Computed values

AlAg4 (I4/m, #87) was studied in DFT-PBEsol, where its bulk modulus equals 118 GPa.

Within DFT-PBEsol, CuCo2Ru (I-4m2, #119) (remark: doubtful) is found to have a lowest optical phonon at the zone centre (negative if imaginary) of 196.8 cm⁻¹.

Within r²SCAN+SOC, Ga substituting for Ge in K4Au7Ge2 (R-3m) (1 in 4) (remark: doubtful: it includes the strain energy of another functional's geometry) is found to have a substitution energy of 0.0 eV.

The (11-20) surface of Ru2CoNi (P-6m2) (3.9 Å film) was studied in hybrid DFT (HSE06) (remark: doubtful), where its work function equals 4.2 eV.

Within hybrid DFT (HSE06), the (0001) surface of ZrAg2Cl6 (R-3, #148) (5.8-Å-thick slab) is found to have a calculated band gap of 3.9 eV.

Within hybrid DFT (HSE06), the (101) surface of WNbTa4 (P4/mmm, #123) (9.3-Å-thick slab) is found to have a calculated band gap of 0.0 eV.

Within r²SCAN+rVV10, MnY2AsO8 (I-4m2, #119) is found to have a hole mass (harmonic mean over directions) of 3.740 m_e and a largest spin moment on one atom of 1.518 μB.

The (100) surface of TcKRb2O4 (I-4, #82) (6.3-Å-thick slab) was studied in hybrid DFT (HSE06), where its electron affinity equals 1.5 eV.

CoTiGeSi (Pmn2_1, #31) was studied in DFT (r2SCAN), where its energy of formation equals -0.3 eV/atom.

Within HISS, ZnHg3CdSe5 (Imm2, #44) is found to have a mean electron mass of 0.07 m_e.

The (10-10) surface of BiAu (P6_3/mmc, #194) (15.9-Å-thick slab) was studied in DFT-PBEsol, where its work function equals 4.0 eV.

Pt2TiHfSe8 (P2/m, #10) was studied in r²SCAN+D3(BJ), where its lattice constant a equals 6.378 Å, its lattice constant b equals 3.684 Å and its lattice constant c equals 11.52 Å.

The (100) surface of Nb2O3 (C2/c, #15) (8.2-Å-thick slab) was studied in DFT-PBEsol, where its work function equals 4.1 eV.

Within DFT-PBEsol, ZrMg2O4 (Fd-3m, #227) is found to have a calculated widest gap near the Fermi level of 4.489 eV and a calculated gap between filled and empty levels of 4.489 eV.

Within r²SCAN+rVV10, a neutral F interstitial in CdZnGeO4 (Cm) (28-atom cell) is found to have a net spin moment of the cell of 1 μB and a largest spin moment on one atom of 0.142 μB.

Hf4In2BN (P-3m1) was studied in hybrid DFT (HSE06), where its calculated band gap equals 0.0 eV.

The (100) surface of Cs2PbF2Cl2 (I4/mmm) (4.9 Å film) was studied in DFT (LDA), where its electron affinity equals 1.6 eV.

Within DFT (r2SCAN), Lu substituting for In in corundum-type In2O3 (R-3c) (1 in 12) is found to have a lattice constant a of 5.529 Å, a lattice constant c of 14.63 Å, a mean distance from the doped site to its 6 nearest neighbours of 2.234 Å and a change in volume per atom of 0.646 %.

Se substituting for P (Se_{P}) in a sheet of CaPS3 (1 out of 6) was studied in hybrid DFT (HSE06) (remark: doubtful: the cell's symmetry or starting geometry may have kept it from a lower structure), where its electron affinity equals 5.3 eV.

Within r²SCAN+rVV10, the (100) surface of PtCa2O4 (Pbam, #55) (14.3-Å-thick slab) is found to have a calculated smallest direct gap of 0.750 eV.

Sn substituting for In (Sn_{In}) (next to 4 Sb) in In3NSb2 (I-4m2, #119) (1 out of 15) was studied in hybrid DFT (HSE06), where its substitution energy equals 0.3 eV.

Within vdW-DF2, Al7Cu2Ni3Co2 (Amm2, #38) is found to have a density of states within about 0.4 eV of the Fermi level of 0.386 states/eV per atom.

Within DFT (LDA), the (110) surface of Bi2RbBr7 (P-1, #2) (12.7-Å-thick slab) is found to have an ionization energy of 5.6 eV.

Ru substituting for Rh in Nb2Mn3Rh (P63/mmc) (1 in 6) was studied in DFT (r2SCAN), where its lattice constant a equals 4.752 Å, its lattice constant c equals 8.283 Å, its mean distance from the doped site to its 12 nearest neighbours equals 2.667 Å and its change in volume per atom equals 0.001 %.

Measurements on bulk PbSe0.5Te0.5 (alloy, Fm-3m) find a band gap of 0.3 eV (300 K, optical gap). Within hybrid DFT (HSE06), the (100) surface of Pb2SeTe (I41/amd) (12.6 Å film) is found to have a calculated smallest direct gap of 1.405 eV.

Ba4ZnHgAsP3 (P1) was studied in DFT-PBEsol, where its density equals 5.566 g/cm³, its mean distance to the nearest neighbour equals 2.799 Å, its lattice constant a equals 8.681 Å, its lattice constant b equals 8.810 Å, its lattice constant c equals 9.069 Å and its mean distance from Hg to its 4 nearest neighbours equals 2.779 Å.

Li substituting for Ag (Li_{Ag}) in GaCu2AgSc4 (R-3m, #166) (1 out of 4) was studied in MS-B86bl (remark: doubtful: it includes the strain energy of another functional's geometry), where its substitution energy equals 1.0 eV.

Cu2CoZr (I4/mmm, #139) was studied in DFT (r2SCAN), where its density of states within about 0.2 eV of the Fermi level equals 0.346 states/eV per atom, its mean Fermi velocity equals 4.555 10⁵ m/s, its shear modulus (Hill average) equals 46.92 GPa, its Young's modulus (Hill average) equals 128.4 GPa, its elastic constant C11 equals 205.9 GPa and its elastic constant C12 equals 161.4 GPa.

The (11-20) surface of YMg6Ca2 (P6/mmm, #191) (13.6-Å-thick slab) was studied in HSEsol, where its calculated band gap equals 0.0 eV.

BiIn3Sb2S6 (Cm, #8) was studied in evGW0@r²SCAN, where its calculated band gap equals 0.9 eV.

Ni substituting for Ag (Ni_{Ag}) in HgAg2GeSe2Te2 (C2, #5) (1 out of 8) was studied in N12 (remark: doubtful), where its net spin moment of the cell equals 0.188 μB and its largest spin moment on one atom equals 0.133 μB.

CdGePAs (Cc, #9) was studied in hybrid DFT (HSE06), where its calculated band gap equals 1.1 eV.